[HSE06 hybrid DFT] Ti-Pd-Ag compound Ti₂PdAg [P4/mmm]: formation energy = -0.17 eV atom⁻¹
[r2SCAN meta-GGA] Ru2Cu2Co [Immm], on the lattice of Ru2Rh2Co: average DOS within approximately ±0.2 eV of the Fermi level = 0.733 states/eV per atom, spin polarisation in the vicinity of the Fermi level = 6.57 %, largest local magnetic moment (spin contribution) = 2.020 Bohr magnetons
[DFT (PBEsol)] molybdenum tantalum vanadium carbide (Mo₂TaVC₂) [Cm]: mean atomic volume = 12.3 Å^3/atom
[r2SCAN meta-GGA] Sc3Bi2 [R-3m]: calculated electronic band gap = 0.00 eV
[HSE06 hybrid DFT] Br2 P1 Sb1 Sr4 [I4̄m2], under 1 GPa pressure: mean atomic volume = 33.2 Å^3/atom
[DFT-LDA] Ba2Ag2Se3 [C2/m] (remark: doubtful: it includes the strain energy of another functional's geometry): formation energy = -1.19 eV atom⁻¹
[SevenNet-0 (machine-learned potential)] strontium barium silicide (SrBaSi) [P4₂/mmc] (remark: without LO-TO splitting): top zone-centre optical mode = 179 1/cm
[DFT (PBEsol)] La-Cu-Zn compound LaCuZn₂ [R3m], in the LaPtZn₂ lattice: average DOS within approximately ±0.2 eV of the Fermi level = 0.746 states/eV per atom, Fermi-surface average of v_F = 3.560 10⁵ m/s, direction-averaged ω_p = 4.106 eV, unscreened plasma energy in the basal plane = 4.658 eV, ω_p ∥ c = 2.679 eV, direction-averaged ρλ = 15.02 10⁻¹⁶ Ω m²
[DFT (PBEsol)] Cd2Be2SeTe3 [P3m1]: formation energy = -0.30 eV atom⁻¹
[DFT (PBEsol)] indium aluminum phosphide (In₄AlP₅) [Imm2]: mean atomic volume = 24.3 Å^3/atom
[r2SCAN meta-GGA] hafnium aluminum boride (HfAlB₄) [P6/mmm], (1,1) superlattice: 300 K lattice-scattering resistivity in the basal plane = 10.85 μΩ·cm, c-axis electron-phonon resistivity at room temperature = 11.23 μΩ·cm, electron-phonon coupling constant λ = 0.393, average distance an electron travels between collisions at room temperature = 12.48 nm
[DFT-LDA] hexagonal-diamond Ge: mean atomic volume = 22.7 Å^3/atom [experiment: Ge (Fd-3m): volume 22.63 Å³/atom (diffraction)]
[r2SCAN meta-GGA] Ba1 Cl1 H3 Sr1 [C2/m]: wavenumber of the lowest-lying optical phonon at the Brillouin zone centre (negative if imaginary) = 68.23 1/cm, average electronic part of the relative permittivity = 3.819, orientationally averaged refractive index in the long-wavelength limit = 1.954
[PET-OMat-S (machine-learned potential)] Hg4 S1 Se1 Te2 [Amm2] (remark: without LO-TO splitting): top zone-centre optical mode = 201 1/cm
[PET-OMat-S (machine-learned potential)] Bi1 I1 Mg1 S2 [C2/m]: mean atomic volume = 26.4 Å^3/atom
[DFT (PBEsol)] In1 La1 O1 Se2 [Aem2]: mean atomic volume = 22.4 Å^3/atom
[HSE06+D3(BJ)] Ag1 Br1 Cl1 [P2₁/m] (remark: without LO-TO splitting): top zone-centre optical mode = 245 1/cm
[DFT-LDA] Ti-Hf-Ni-Au compound TiHfNiAu [P4mm], in the TiTaNiAu lattice: average DOS within approximately ±0.2 eV of the Fermi level = 0.625 states/eV per atom, Fermi-surface average of v_F = 3.456 10⁵ m/s
[TPSSh] Sb1 Se3 Tl3 [R3m]: calculated electronic band gap = 1.39 eV
[HSE06 hybrid DFT] W-Zn compound WZn [P2₁/m] (remark: doubtful): Fermi-surface average of v_F = 5.575 10⁵ m/s
[DFT (PBEsol)] Ta-Rh-Ni compound TaRhNi₂ [I4̄m2]: formation energy = -0.42 eV atom⁻¹
[DFT (PBEsol)] B19 MoRh: distance from rhodium to the furthest atom in its first coordination sphere = 2.757 angstrom
[PET-MAD-S 1.6 (machine-learned potential)] Ta-Ir-Cu compound TaIr₂Cu [I4/mmm]: formation energy = -0.50 eV atom⁻¹
[DFT (PBEsol)] Ge1 Si3 [P4̄m2], under 3 GPa pressure: wavenumber of the lowest-lying optical phonon at the Brillouin zone centre (negative if imaginary) = 102.8 1/cm
[r2SCAN meta-GGA] infinite-layer SrCuO₂ [P4/mmm], shear strain of +6.75% between the [110] and [001] directions: average nearest-neighbor distance = 2.101 angstrom, minimum distance from Sr to its nearest neighbors = 2.544 angstrom, distance from strontium to the furthest atom in its first coordination sphere = 2.668 angstrom
[HSE06 hybrid DFT] SrH4O2Br2 [C2/m]: Voigt–Reuss–Hill shear modulus = 2.40 GPa, Hill-averaged Young's modulus = 6.66 GPa, Poisson's ratio (Hill) = 0.385, longitudinal acoustic velocity (polycrystalline average) = 2.308 km s⁻¹, S-wave velocity of the polycrystalline material = 0.999 km s⁻¹, elastic Debye temperature θ_D = 120.4 K
[DFT (PBEsol)] Ta-Nb compound Ta₂Nb₅ [I4/mmm]: mean atomic volume = 17.5 Å^3/atom
[DFT (PBEsol)] potassium rubidium phosphide (KRb₂P) [Fm3̄m]: D_calc = 2.950 g/cm³, average nearest-neighbor distance = 3.532 angstrom, a-axis lattice constant = 8.156 angstrom, average distance from the Rb site to its 8 nearest neighbors = 3.532 angstrom
[AM05] Ge5 Si1 Sn4 [Cm] (remark: doubtful: it includes the strain energy of another functional's geometry): formation energy = 0.06 eV atom⁻¹
[HSE12s] magnesium cadmium rhodium nitride (MgCdRh₂N₂) [P4/mmm]: elastic stiffness c33 = 698.2 GPa, elastic stiffness c44 = 41.37 GPa, Poisson's ratio (Hill) = 0.328, longitudinal acoustic velocity (polycrystalline average) = 5.484 km s⁻¹, S-wave velocity of the polycrystalline material = 2.778 km s⁻¹, elastic Debye temperature θ_D = 389.8 K
[r2SCAN+SOC] ScPt6Zn [P4/mmm]: mean atomic volume = 15.2 Å^3/atom
[MACE-MPA-0+D3(BJ) (machine-learned potential)] cesium bismuth oxide (Cs₂Bi₂O₅) [P1], -0.75% strain applied along the [100] axis: mean atomic volume = 22.6 Å^3/atom